Calculated properties

Q: What does r²SCAN give for PrLiO2 (space group P21/c)?
A: The elastic stiffness constant C46 is 2.6 GPa.

Task: estimate the r²SCAN result for Sn2AgMg8 (space group C2/m).
Answer: reflectivity (450 nm) 75 %, reflectivity (550 nm) 72 %, reflectivity (633 nm) 70 % and reflectivity (650 nm) 69 %

Q: What does r²SCAN give for Pt2Ag7Au2 (space group C2/m)?
A: The resistivity × MFP, worst axis is 17.1 ×10⁻¹⁶ Ω m².

Q: What does r²SCAN+U give for Co2CuBaF8 (space group P-1)?
A: The dE_g/dP is -52.5 meV/GPa, the calculated V(dE_g/dV) is 2.00 eV, the calculated dE_g^dir/d ln V is 1.94 eV, the slope of ln(magnetic moment) vs. ln(volume) is 0.02 and the bulk modulus (K) is 38.2 GPa.

Task: estimate the r²SCAN result for La6Ge2VS14 (space group P3).
Answer: electron occupation of the 5d subshell per lanthanum atom 1.7, electron occupation of the 4f subshell per lanthanum atom 0.2, occupied La 4f band centre relative to the VBM -2.39 eV, electron occupation of the 4s subshell per germanium atom 1.1, occupied Ge 4s band centre relative to the VBM -10.93 eV and electron occupation of the 4p subshell per germanium atom 2.1

Q: What does r²SCAN+SOC give for TaK2FrPo4 (space group I-42m)?
A: The spin splitting ΔE_VB is 18 meV, the k-linear spin-splitting coefficient of the valence band is 0.34 eV Å, the spin splitting of the conduction band is 5 meV and the spin-splitting parameter α of the conduction band is 0.15 eV Å.

Task: estimate the r²SCAN+rVV10 result for C16H15N3O3S (space group P-1).
Answer: zz component of the S electric-field-gradient tensor in its principal axis system 2.39 ×10²¹ V/m², quadrupole asymmetry parameter for sulfur 0.27, S NQCC (absolute value) 4.01 MHz and max. NQR freq. (S) 2.03 MHz

Q: What does r²SCAN give for Pt2ZnGa (space group P4/mmm)?
A: The reflectivity (450 nm) is 45 %, the reflectivity (550 nm) is 45 %, the reflectivity (633 nm) is 55 % and the reflectivity (650 nm) is 56 %.

Task: estimate the r²SCAN result for Sr2Co2P2N (space group C2/m).
Answer: zz component of the Sr electric-field-gradient tensor in its principal axis system -1.40 ×10²¹ V/m², quadrupole asymmetry parameter for strontium 0.56, Sr NQCC (absolute value) 10.3 MHz, max. NQR freq. (Sr) 1.68 MHz, zz component of the Co electric-field-gradient tensor in its principal axis system -4.11 ×10²¹ V/m² and quadrupole asymmetry parameter for cobalt 0.65

Task: estimate the r²SCAN result for Ga3Ag5Ba2 (space group P-4m2).
Answer: interband imaginary permittivity ε″ at 3 eV 5.7 and interband imaginary permittivity ε″ at 5 eV 5.2

Q: What does r²SCAN give for Al6Zn2Mg (space group C2/m)?
A: The absorption cross section per unit volume of a small sphere in water from 400 to 700 nm is 3.7 μm²/μm³ and the absorption cross section per unit volume of a small sphere in water from 700 to 1350 nm is 1.2 μm²/μm³.

Task: estimate the r²SCAN result for the 193Ir Mössbauer spectrum of Ti2VIr (space group P4/mmm).
Answer: δ_IS (Ir, rel. to Ir metal) 1.38 mm/s

Task: estimate the r²SCAN+rVV10 result for VPtTe4 (space group C2/m).
Answer: average QTAIM atomic volume of Pt 19.9 Å^3, average QTAIM atomic volume of V 11.9 Å^3 and average QTAIM atomic volume of Te 32.4 Å^3

Q: What does r²SCAN+U give for Cs5Ce2F12 (space group C2/m)?
A: The net magnetic moment μ is 0.05 Bohr magnetons per atom.

Task: estimate the r²SCAN+SOC result for C4H12F6N2Si (space group C2/c).
Answer: spin splitting ΔE_VB 0.00 meV, k-linear spin-splitting coefficient of the valence band 0.00 eV Å, spin splitting of the conduction band 0.00 meV and spin-splitting parameter α of the conduction band 0.00 eV Å

Task: estimate the r²SCAN result for Al2SrB28 (space group P1).
Answer: effective mass of electrons at an angle of 22° to [1−10] 0.60 m_0, effective mass of electrons at an angle of 17° to [110] 1.0 m_0 and effective mass of electrons at an angle of 18° to [011] 3.8 m_0

Q: What does r²SCAN give for Rh9VNb2 (space group P4/mmm)?
A: The interband imaginary permittivity ε″ at 0.5 eV is 22, the interband imaginary permittivity ε″ at 0.75 eV is 46, the interband imaginary permittivity ε″ at 1 eV is 58, the interband imaginary permittivity ε″ at 1.25 eV is 52, the interband imaginary permittivity ε″ at 1.5 eV is 61 and the interband imaginary permittivity ε″ at 2 eV is 48.

Task: estimate the r²SCAN+rVV10 result for the 119Sn Mössbauer resonance in Sn2UTl3S6 (space group C2/m).
Answer: isomeric shift of Sn referred to CaSnO3 or SnO2 3.88 mm/s, ΔE_Q(Sn) 0.06 mm/s, zz component of the Sn electric-field-gradient tensor in its principal axis system -0.67 ×10²¹ V/m² and quadrupole asymmetry parameter for tin 0.07

Task: estimate the r²SCAN+rVV10 result for Bi2Ca4O (space group P21/m).
Answer: m_e* (15° from [100]) 0.11 m_0, electron mass parallel to the b-axis 0.12 m_0 and electron m* at 15° relative to the a–b plane normal 0.25 m_0

Q: What does r²SCAN give for AgAu3 (space group P63/mmc)?
A: The plasma frequency is 7.60 eV, the rms band velocity at the Fermi level is 11.7 ×10⁵ m/s, the figure of merit ρ_0λ is 10.8 ×10⁻¹⁶ Ω m², the smallest principal plasma frequency is 7.40 eV, the highest plasma frequency ω_p in any direction is 7.98 eV and the ρλ along the most favorable axis is 10.2 ×10⁻¹⁶ Ω m².

Task: estimate the r²SCAN result for Pt2MgK2O6 (space group C2/m).
Answer: zz component of the K electric-field-gradient tensor in its principal axis system -4.56 ×10²¹ V/m², quadrupole asymmetry parameter for potassium 0.01, K NQCC (absolute value) 6.64 MHz, max. NQR freq. (K) 3.32 MHz, zz component of the Mg electric-field-gradient tensor in its principal axis system 1.44 ×10²¹ V/m² and quadrupole asymmetry parameter for magnesium 0.04

Q: What does r²SCAN+U give for Tl3PuF7 (space group Cm)?
A: The cell volume per atom is 20.2 Å³/atom.

Task: estimate the r²SCAN result for NaCO2Br (space group C2/m).
Answer: E_g (r2SCAN, no SOC) 4.67 eV

Task: estimate the r²SCAN result for AmSrLiTeO6 (space group Pc).
Answer: zz component of the Li electric-field-gradient tensor in its principal axis system -0.032 ×10²¹ V/m², quadrupole asymmetry parameter for lithium 0.45, Li NQCC (absolute value) 0.031 MHz, max. NQR freq. (Li) 0.016 MHz, zz component of the Sr electric-field-gradient tensor in its principal axis system 5.63 ×10²¹ V/m² and quadrupole asymmetry parameter for strontium 0.60

Q: What does r²SCAN give for SnSc6As2Se3 (space group C2/m)?
A: The absorption cross section per unit volume of a small sphere in water from 400 to 700 nm is 16 μm²/μm³ and the absorption cross section per unit volume of a small sphere in water from 700 to 1350 nm is 9.7 μm²/μm³.

Task: estimate the r²SCAN result for LaCoGe (space group P4/nmm).
Answer: cell volume per atom 21.2 Å³/atom
In the lab, it shows a volume of 20.60 Å³/atom (diffraction).

Q: What does r²SCAN give for BeGeP2 (space group I-42d)?
A: The average QTAIM atomic volume of Be is 2.3 Å^3, the average QTAIM atomic volume of Ge is 16.1 Å^3 and the average QTAIM atomic volume of P is 25.7 Å^3.

Q: What does r²SCAN+rVV10 shifted to the HSE06 gap give for Cu4Tm2Rb3Br13 (space group Pn-3) (remark: 4f levels left out)?
A: The n_∞ is 1.88, the high-frequency relative permittivity is 3.53, the index of refraction at 589 nm is 1.93, the constringence is 24, the threshold energy for direct absorption of 1 per micrometer is 3.79 eV and the calculated E_onset − E_g is 0.04 eV.

Q: What does r²SCAN+rVV10 give for LaK2P2S7 (space group P21/c)?
A: The avg. Bader charge (K) is 0.85 e, the avg. Bader charge (La) is 1.96 e, the avg. Bader charge (P) is 1.52 e and the avg. Bader charge (S) is -0.96 e.

Task: estimate the r²SCAN result for PbB4O7 (space group Pmn21).
Answer: electron mass parallel to the c-axis 0.64 m_0, electron effective mass along the a axis 0.67 m_0 and electron mass parallel to the b-axis 0.68 m_0

Q: What does r²SCAN give for Sn3BiBa4O12 (space group Im-3m)?
A: The Re(ε) at 633 nm is 4.8 and the imaginary part of the dielectric function at 633 nm is 1.2.

Task: estimate the r²SCAN result for V3CrS6 (space group P-1).
Answer: avg. Bader charge (Cr) 1.37 e, avg. Bader charge (V) 1.52 e and avg. Bader charge (S) -0.99 e